Computed values

Within r²SCAN+rVV10 shifted to the HSE06 gap, orthorhombic tellurium dioxide (Pnma) is found to have a refractive index extrapolated to infinite wavelength of 2.24, an ion-clamped dielectric constant of 5.03, an index of refraction at 589 nm of 2.31, a long-wavelength refractive-index anisotropy of 0.358, a birefringence at 589 nm of 0.403 and an Abbe number V$_d$ of 24. Experimentally, TeO2 (alpha, tetragonal paratellurite, P41212) has an electronic permittivity of 5.38 (single crystal, along c, 300 K, FT-IR reflectance). Experimentally, TeO2 (phase not stated) has a refractive index of 2.26 (at 633 nm, circularly polarised light). Experimentally, TeO2 (tellurite, Pbca) has a size of the birefringence of 0.35 (single crystal, at 671 nm).